We ran revPBE on CoPt2Ni (Pmmm) and found that its net spin moment is 0.8 Bohr magnetons per atom.
When rhombohedral MgHgSe2 (R3m, no. 160) (+1.6% (0001) biaxial strain, out-of-plane dimension fixed) is calculated with DFT (PBE) (remark: without LO-TO splitting), the highest Γ-point phonon frequency is 249 cm⁻¹.
We ran r2SCAN meta-GGA on ullmannite (nickel antimony sulfide) (+2.4% biaxial strain parallel to (001)) and found that its DOS near E_F (about ±0.4 eV) is 0.429 states/eV per atom.
We ran DFT (PBE) on body-centered cubic aluminum and found that its cell volume per atom is 17 Å³ per atom. As measured, Al (Fm-3m) has a volume of 16.60 Å³/atom (diffraction).